PtPd5 (P-6m2), on the lattice of PtAg5 / DFT-HSE06 / computed energy band gap: 0.0 eV
Al₂Cu₃In (P4/mmm, tetragonal) / r²SCAN+rVV10 / computed energy band gap: 0.0 eV
Mg₃O₄Zn (C2/m, monoclinic), P = 4.5 GPa / HSEsol / computed energy band gap: 5.2 eV
InPt₂Sn (P4/mmm, tetragonal), lattice parameters set to Rh₂InSn values / DFT-PBEsol / computed energy band gap: 0.0 eV
AlNaS₂ (P3̄m1, trigonal) / DFT-HSE06 / computed energy band gap: 3.7 eV
hexagonal diamond Si (P63/mmc), +1% uniaxial strain along [0001], other dimensions held / rSCAN / computed energy band gap: 0.6 eV; vs measured: unstrained Si (4-layer polytype, P63/mmc): band gap 1.2 eV (optical transmission)
Al₂PSb (Pmc2₁, orthorhombic), +1% (001) biaxial strain, out-of-plane dimension fixed / DFT-HSE06 / computed energy band gap: 1.4 eV
Al2BP3 (P3m1), -1% biaxial strain in the (0001) plane / DFT-r2SCAN / computed energy band gap: 1.2 eV
HgLi₂Se₄Si (I4̄2m, tetragonal) / HISS / computed energy band gap: 2.7 eV
Zr2Au4ZnAl (P-3m1) / DFT-HSE06 / computed energy band gap: 0.0 eV
AsMoP (Cmc2₁, orthorhombic) / DFT-PBEsol / computed energy band gap: 0.0 eV
HgInPS (R3m, rhombohedral) / DFT-r2SCAN / computed energy band gap: 0.4 eV
SSeZn₂ (P4̄m2, tetragonal) / optB88-vdW / computed energy band gap: 1.4 eV
AlBeGaSe₄ (I4̄, tetragonal), (001) in-plane biaxial strain of +0.8% / DFT-HSE06 / computed energy band gap: 2.7 eV
At₂HLu (P6₃/mmc, hexagonal), P = 2 GPa / HSE06+D3 / computed energy band gap: 3.1 eV
B₂FeO₆Y (R3̄, rhombohedral) / r²SCAN-L (remark: not the ground state) / computed energy band gap: 1.1 eV
defect stannite ZnGa2Se4 (I-42m) / DFT-HSE06 / computed energy band gap: 2.1 eV; vs measured: band gap 2.44 eV (defective stannite, single crystal, 0 K, temperature-dependent optical absorption)
AlCl₄Hg₂In (Cm, monoclinic) / DFT-HSE06 / computed energy band gap: 1.2 eV
NaSe (P1̄, triclinic) / DFT-HSE06 / computed energy band gap: 2.0 eV
Cs₃La₂S₆Sc (Cm, monoclinic) / DFT-PBEsol / computed energy band gap: 2.2 eV
Co₂GeSi₂ (P3̄m1, trigonal), lattice parameters set to Co₂Ga₂Ge values / TM / computed energy band gap: 0.0 eV
Nb4C3N (Fmm2) / rev-vdW-DF2 / computed energy band gap: 0.0 eV
Co₆MgP₄ (P6̄m2, hexagonal) / r²SCAN+rVV10 / computed energy band gap: 0.0 eV
AlHfZn (I4mm, tetragonal) / DFT-PBEsol / computed energy band gap: 0.0 eV
AgCl₆InRb₂ (Fm3̄m, cubic), lattice parameters set to Rb₂AgGaCl₆ values / DFT-HSE06 / computed energy band gap: 2.3 eV
CdMg₂O₃ (C2/c, monoclinic) / DFT-HSE06 / computed energy band gap: 3.1 eV
Ag₂Cl₆GaNa (R3, rhombohedral), lattice parameters set to NaAg₂InCl₆ values / GW (G0W0@r²SCAN) / computed energy band gap: 4.2 eV
AlN₃Sc₂ (C2/c, monoclinic) / DFT-PBEsol / computed energy band gap: 0.4 eV
Ag₃MoRu₃W (Amm2, orthorhombic) / DFT-HSE06 / computed energy band gap: 0.0 eV
Ba2SeS5 (C2) / DSH+SOC / computed energy band gap: 2.6 eV
HfZr2Cu (P4/mmm), +0.8% biaxial strain in the (001) plane / DFT-r2SCAN / computed energy band gap: 0.0 eV
N₄Ru₃W (Pmm2, orthorhombic) / MS2 / computed energy band gap: 0.0 eV